Computed values

| crystal | symmetry | theory | computed VBM–CBM gap [eV] | experiment |
|---|---|---|---|---|
| Ti2GeO6 | C2 | hybrid DFT (HSE06) | 5.33 | - |
| rock-salt MgO | - | DFT (PBEsol) | 4.65 | band gap 7.8 eV |